Compound & Space group & Method & f-ion valence in the Hubbard-I approximation & Energy cost of promoting an electron from the occupied bands into the f states within Hubbard-I [eV] \\
\hline
TmScTeS$_2$ & #59 & the Hubbard-I limit (on PBEsol, with multiplets scaled to measurement) & 3 & 3.0 \\
RbNdBeO$_3$ & #194 & the Hubbard-I limit (on PBEsol, with multiplets scaled to measurement) & 3 & 5.1 \\
NaCl-type NpSe & - & the Hubbard-I limit (on PBEsol, with multiplets scaled as the lanthanides' are) & 3 & 2.5 \\
LiSmSe₂ & #166 & the Hubbard-I limit (on PBEsol, with multiplets scaled to measurement) & 3 & 2.2 \\